formula  space group  case  theory  remark  result  lab value
Ag3SF2  Immm  -  HSE  -  density of states within about 0.2 eV of the Fermi level 0.191 states/eV per atom  -
B2 HfNi  Pm-3m  -  r²SCAN  -  density of states within about 0.2 eV of the Fermi level 0.816 states/eV per atom; mean Fermi velocity 5.056 10⁵ m/s; energy relative to the P31m structure 6.880 meV/atom  -
Cu3Au-type Cu3Pt  -  -  r²SCAN  -  lowest optical phonon at the zone centre (negative if imaginary) 141.7 cm⁻¹  -
CdTe  P4_2/mnm  -  BLYP  -  hole mass (harmonic mean over directions) 0.211 m_e  CdTe (zincblende, F-43m): hole mass 0.66 m_e
Hg6S4SeTe  P3m1  -  PBE0  -  calculated band gap 0.77 eV  -
CaNb2Se6  C2/m  -  DFT-LDA  doubtful: the gap is so narrow that the bands may be inverted  electron effective mass 0.95 m_e  -
C2H2N2S  Pnma  -  B3PW91  -  calculated smallest direct gap 3.571 eV  -
Bi2STeH2  P-3m1  -  WC  without LO-TO splitting  highest zone-center phonon 658 cm-1  -
Co7Mn  P4/mmm  -  SevenNet-l3i5 (machine-learned potential)  -  formation energy 0.02 eV/atom  -
Ga3InFe2Se8  C2  FM state  WC  -  magnetic moment 0.57 μB/atom  -
Ag5F4I  I4/m  -  PET-MAD-S 1.6 (machine-learned potential)  -  lowest optical phonon at the zone centre (negative if imaginary) -36.98 cm⁻¹  -
InGa6N2As5  Cm  -  PET-OMat-S (machine-learned potential)  -  volume 20.4 Å³/atom  -
Zr8W  I4/mmm  -  r²SCAN  -  lattice constant a 10.84 Å; lattice constant c 3.404 Å; density 7.592 g/cm³; mean distance to the nearest neighbour 2.969 Å; shortest distance from Zr to its first shell of neighbours 2.887 Å; longest distance from Zr to its first shell of neighbours 3.773 Å  -
BiMgTlI6  P312  -  GGA-PBEsol  -  volume 41.7 Å³/atom  -
HgZnAs2P2  C2  C2-type order, 50% pairs of dissimilar atoms  HSE  doubtful: it includes the strain energy of another functional's geometry  energy relative to the C2 order with 67% unlike pairs 5.381 meV/atom  -
Ge2S3H2  R-3  -  r²SCAN  -  calculated band gap 2.88 eV  -
Mg4Hg3CdS2Se6  Cm  uniaxially strained by -1% along [010]  N12-SX  -  calculated band gap 1.17 eV  -
In2BNP2  Cm  -  RPA@r2SCAN  -  formation energy -0.13 eV/atom  -
Ni2Ru6Sc3Mg  R3m  -  PET-OMat-S (machine-learned potential)  -  elastic constant C44 60.11 GPa; Poisson's ratio (Hill average) 0.364; longitudinal speed of sound in a polycrystal 5.522 km/s; transverse speed of sound in a polycrystal 2.551 km/s; elastic Debye temperature 342.4 K  -
wolframite-type MgWO4  P2/c  -  GGA-PBEsol  -  volume 11.0 Å³/atom  volume 11.00 Å³/atom (diffraction)
Sn2PbCa3O9  P-3m1  -  HSE  -  volume 13.6 Å³/atom  -
Nb2Si3C5  I-4m2  -  r²SCAN  -  density of states within about 0.2 eV of the Fermi level 0.241 states/eV per atom  -
CoSnO3  R-3  -3% uniaxial strain along [0001], other dimensions held  GGA-PBEsol  -  density of states within about 0.2 eV of the Fermi level 0.708 states/eV per atom; spin polarisation near the Fermi level -99.37 %; largest spin moment on one atom 2.563 μB; energy relative to the unstrained cell 7.119 meV/atom; uniaxial stress, positive in tension -6.659 GPa  -
Ag4HfSc3  I4/mmm  I4/mmm-type order, 50% pairs of dissimilar atoms  GGA-PBEsol  -  bulk modulus 100 GPa  -
Sn4Se5S3  Pm  -  vdW-DF2  -  bulk modulus 25 GPa  -
RbKCdO2  I4mm  +3% biaxial strain in the (001) plane  r²SCAN  -  hole mass (harmonic mean over directions) 2.345 m_e; median energy of the optical transitions 5.918 eV; energy relative to the unstrained cell 4.817 meV/atom; mean in-plane stress, positive in tension 1.179 GPa  -
C2N2Se  Pbca  same cell size and shape as C2N2S  N12  -  hole mass (harmonic mean over directions) 1.871 m_e  -
RhFe4Ti5  P4/mmm  -  optB88-vdW  -  formation energy -0.52 eV/atom  -
RuF2Br2  Cmmm  -  rVV10  not the ground state; without LO-TO splitting  highest zone-center phonon 587 cm-1  -
Pb3MgTeSe3  Pm  -  r²SCAN  -  calculated band gap 0.53 eV  -
WO3  P4/nmm  -  GLLB-SC  doubtful  hole mass (harmonic mean over directions) 1.212 m_e  -
V6CrGe  Pm-3  -2.4% uniaxial strain along [001]  MACE-MPA-0 (machine-learned potential)  -  volume 12.8 Å³/atom  -